First-principles data

* Se8TiZr3 (R-3m, #166), free-standing 2D crystal, layer number N = 1: r²SCAN+D3(BJ) heat of formation -1.40 eV atom⁻¹
* Cu2LaP2 (I4/mmm, #139), (100) facet, film thickness 11.6 Å: DFT-PBEsol surface energy per unit area 1.31 J/m²
* Br2Cl4Cs2Zr (C2/m, #12), (110) facet, film thickness 12.7 Å: HSEsol theoretical band gap E_g 4.49 eV
* γ2-Mn5Al8 (R3m), Ag substituting for Mn (next to 6 Al and 6 Mn), 1 in 10: HISS mean density of states in a window of roughly ±0.4 eV centred on E_F 0.329 states/eV per atom, electron spin polarization in an energy window around E_F -22.22 %, maximum local spin moment 3.924 μB
* α-MoB2 (P6/mmm), Br substituting for B, 1 in 16: rMS-RPBEl substitutional energy 6.79 eV
* Br6GePb2 (P-31m, #162): rVV10 incompressibility 19 GPa
* Br2Cl6MoW (Imm2, #44): rVV10 heat of formation -1.01 eV atom⁻¹
* PdSiTi (Pnma, #62), Ag_{Pd} defect, 1 in every 8 substituted: GAM substitutional energy 2.00 eV
* As2HfMnO8 (I-4m2, #119): DD-RSH-CAM (remark: not the ground state) theoretical maximum bandgap in the neighbourhood of the Fermi energy 6.057 eV, theoretical energy of the lowest unoccupied state relative to the highest occupied state 6.057 eV, maximum local spin moment 4.584 μB
* Ga4Mg2Zn3 (Fmmm, #69), (110) facet, film thickness 6.6 Å: BEEF-vdW theoretical band gap E_g 0.00 eV
* D019 Fe3Ga (P63/mmc, #194), (10-10) facet, film thickness 13.2 Å: DFT-HSE06 (remark: doubtful) WF 4.49 eV
* Mn2HfZr2S8 (C2/m): DFT-PBEsol mean density of states in a window of roughly ±0.4 eV centred on E_F 0.251 states/eV per atom, electron spin polarization in an energy window around E_F 5.52 %, maximum local spin moment 3.931 μB, energy of mixing ΔE_mix (reference states: Mn2Zr3S8 and Mn2Hf3S8, both in space group C2/m) -1.131 meV atom⁻¹
* F6KP (R-3, #148): DFT-r2SCAN volume 13.0 Å³/atom; vs lab value: F6KP (Pa-3): volume 14.32 Å³/atom (diffraction)
* MoTaW2 (Immm, #71), neutral W_{Ta} defect, simulation box of 36 atoms: N12 mean density of states in a window of roughly ±0.4 eV centred on E_F 0.442 states/eV per atom
* Re2SSe3 (P-1, #2), Br_{Se} defect (site 2 of 3), 1 in every 18 substituted: r²SCAN+D3(BJ) substitutional energy 0.87 eV
* SnTa3 (Pm-3n, #223), Cu_{Sn} defect, 1 in every 8 substituted: DFT-r2SCAN mean density of states in a window of roughly ±0.4 eV centred on E_F 1.007 states/eV per atom
* Al3GaInP5 (Imm2, #44), (010) facet, film thickness 7.8 Å: r²SCAN+D4 surface energy per unit area 1.04 J/m²
* Pd2NiTe2 (Ibam), (010) surface, 22.5 Å film: BEEF-vdW mean density of states in a window of roughly ±0.2 eV centred on E_F 0.556 states/eV per atom
* AgLa5S8 (I-4, #82), neutral Vac_{S} defect (site 2 of 2), simulation box of 28 atoms: DFT-HSE06 theoretical maximum bandgap in the neighbourhood of the Fermi energy 1.518 eV, theoretical energy of the lowest unoccupied state relative to the highest occupied state 1.518 eV
* chalcopyrite AgAlS2, Hg_{Ag} defect, 1 in every 8 substituted: DFT-r2SCAN substitutional energy 1.45 eV
* AgEuFSe (P4/nmm, #129), (101) facet, film thickness 11.1 Å: DFT-r2SCAN magnetization M 1.75 μ_B/atom
* C2HfN2TiZr2 (C2/m, #12): PET-OMat-S (machine-learned potential) volume 11.9 Å³/atom
* PRhTi (P31m, #157), As_{P} defect (next to 6 Rh and 3 Ti), 1 in every 9 substituted: OFR2 substitutional energy 0.84 eV
* AlGa2In3Sb6 (P2, #3), neutral Al_{Ga} defect, 24-atom host supercell, chemical potentials taken from the elemental phases: DFT-PBEsol defect formation energy -0.03 eV